Simulation summary

Q: What does DFT-PBEsol give for PbSi5C6 (space group P3m1) (-0.8% biaxial strain in the (10-10) plane)?
A: The atomic volume is 11.3 Å³/atom.

Q: What does DFT (LDA) give for a free-standing 2D crystal of Bi<sub>2</sub>Te<sub>3</sub> (ε<sub>biax</sub> = +2.25% in plane)?
A: The ionization potential (IP) is 5.72 eV.

Q: What does RPBE give for Ga<sub>2</sub>NP (space group P3m1) (same cell size and shape as Al<sub>2</sub>NP)?
A: The electronic density of states near the Fermi level (within about 0.2 eV) is 0.062 states/eV per atom.

Q: What does DFT-PBE give for ordered Hf<sub>0.25</sub>Ti<sub>0.75</sub>O<sub>2</sub> (space group Cm) ((001)-plane biaxial strain: -2.25%, cell clamped out of plane)?
A: The hole eff. mass (directional harmonic avg.) is 1.378 m_e and the average in-plane stress (tensile positive) is -10.01 GPa.

Q: What does PBE+D3(BJ) give for HfSnS<sub>4</sub> (space group C2/m) (uniaxial strain ∥ [001]: -3.6%, transverse dimensions constant)?
A: The mean distance to the closest neighbouring atom is 2.543 angstrom, the minimum first-shell distance around Hf is 2.534 angstrom and the longest Hf–neighbour distance in the first coordination sphere is 2.550 angstrom.

Q: What does SevenNet-l3i5 (machine-learned potential) give for TiO2 (space group P6422)?
A: The ΔE<sub>f</sub> is -3.01 eV/atom.
When TiO2 (phase not stated) is measured, the formation enthalpy is -944.7 kJ/mol, or -3.264 eV/atom (298 K).

Task: estimate the PET-MAD-S 1.6 (machine-learned potential) result for Hf2ZrC2N (space group I4mm).
Answer: softest optical mode frequency at q = 0 (negative if unstable) 114.8 cm^-1

Q: What does DFT (r2SCAN) give for hcp Rh (remark: without LO-TO splitting)?
A: The top zone-centre optical mode is 245 cm^-1.

Task: estimate the DFT-PBEsol result for AsGa<sub>2</sub>AlN<sub>4</sub> (space group P-4m2) (at p = 12 GPa).
Answer: ΔV/V<sub>0</sub> -6.258 %

Q: What does DFT-PBEsol give for W3MoO12 (space group P4) (+2% uniaxial strain along [001], other dimensions held)?
A: The mean distance to the closest neighbouring atom is 1.823 angstrom, the minimum first-shell distance around O is 1.727 angstrom and the longest O–neighbour distance in the first coordination sphere is 1.903 angstrom.

Q: What does DFT-PBE give for LuMg3 (space group Pm-3m)?
A: The C<sub>44</sub> is 39.01 GPa and the Poisson's ratio from the Hill-averaged bulk and shear moduli is 0.336.

Q: What does LAK give for clinopyroxene MgGeO<sub>3</sub>?
A: The calculated E<sub>g</sub> (direct) is 3.728 eV.
Experimentally, MgGeO3 (Pbca) has an optical gap of 5.68 eV (polycrystal, 295 K, diffuse reflectance).

Q: What does SevenNet-l3i5 (machine-learned potential) give for YCu<sub>2</sub>Lu (space group Fm-3m)?
A: The polycrystalline longitudinal sound velocity is 3.643 km s⁻¹, the aggregate shear-wave velocity V<sub>S</sub> is 1.769 km s⁻¹ and the elastic-constant Debye temperature T<sub>D</sub> is 217.2 K.

Task: estimate the DFT-PBE result for CdHg2Zn2S5 (space group Imm2) (-1.5% biaxial strain in the (010) plane).
Answer: electron effective mass m* 0.08 m_e

Q: What does DFT-PBE give for FePd<sub>3</sub> (space group P4/mmm) (remark: not the ground state)?
A: The electronic density of states near the Fermi level (within about 0.2 eV) is 0.753 states/eV per atom, the average Fermi velocity is 4.698 10⁵ m/s, the spin polarization near the Fermi level is -40.21 % and the largest atomic spin magnetic moment is 3.045 μ_B.
As measured, FePd3 (Pm-3m) has an ordered moment of 3 μB (for Fe, neutron diffraction).

Q: What does GW (G₀W₀@PBE) give for LaYS3 (space group P3m1) (+3.6% uniaxial strain along [0001], other dimensions held)?
A: The calculated E<sub>g</sub> (direct) is 3.397 eV.
Experimentally, unstrained LaYS3 (P21/m) has a band gap of 2.0 eV (at an unstated temperature).